Simulation summary

MS-B86bl run on AgAuSn₈ (C222) finished: density of states within about 0.2 eV of the Fermi level = 0.459 states/eV per atom
PET-OMat-S (machine-learned potential) run on CaCd2Ag2 (I4/mmm) finished: elastic constant C11 = 37.40 GPa, elastic constant C12 = 50.28 GPa, elastic constant C13 = 47.42 GPa, elastic constant C33 = 76.77 GPa, elastic constant C44 = 15.90 GPa
DFT (PBEsol) run on K₃NaN₄Br₂ (Cm) finished: elastic Debye temperature = 216.1 K
DFT (r2SCAN) run on Cs₂Sn₂Br₅Cl (Pmc2₁) finished: mean distance from Cl to its nearest neighbour = 2.913 Å
rVV10 run on ZnWO₄ (I4₁/a) (remark: without LO-TO splitting) finished: highest zone-center phonon frequency = 853 cm⁻¹ [experiment: ZnWO4 (P2/c): highest zone-centre phonon 906.9 cm⁻¹ (Raman scattering)]
PET-MAD-S 1.6 (machine-learned potential) run on RbKTl2Br4 (P2/m) finished: formation energy = -1.58 eV per atom
WC run on HfSi5C6 (R3), +3% biaxial strain in the (0001) plane finished: computed band gap = 1.08 eV
vdW-DF3-opt1 run on LaZnAl (Imm2) (remark: doubtful: it includes the strain energy of another functional's geometry) finished: formation energy = -0.45 eV per atom
PET-OMat-S (machine-learned potential) run on Hf₃TiC₂N₂ (Cmmm) finished: shear modulus (Hill average) = 174.7 GPa, Young's modulus (Hill average) = 422.8 GPa, Poisson's ratio (Hill average) = 0.210, longitudinal speed of sound in a polycrystal = 6.481 km/s, transverse speed of sound in a polycrystal = 3.926 km/s, elastic Debye temperature = 570.0 K
HSE12 run on In₂Al₅As₄P₃ (R3m) finished: computed smallest direct gap = 2.200 eV
DFT (r2SCAN) run on CdHg₂S₃ (Imm2) finished: lowest optical phonon at the zone centre (negative if imaginary) = 22.96 cm⁻¹
hybrid DFT (HSE06) run on Ba₂MgRh (R3m) finished: density of states within about 0.2 eV of the Fermi level = 0.759 states/eV per atom, mean Fermi velocity = 3.945 10⁵ m/s
hybrid DFT (HSE06) run on BeAg2SnTe4 (I-42m), +1.5% shear strain between [100] and [001] (remark: doubtful) finished: computed smallest direct gap = 0.363 eV
PET-OMAD-S (machine-learned potential) run on NaTlSSe (I2₁2₁2₁) finished: formation energy = -0.53 eV per atom
DFT (PBEsol) run on InGa2Sb3 (Cmc21) finished: bulk modulus = 48 GPa
r2SCAN+D3(BJ) run on NaInAs2O7 (C2) finished: mean electronic relative permittivity = 3.096, long-wavelength refractive index (mean over directions) = 1.760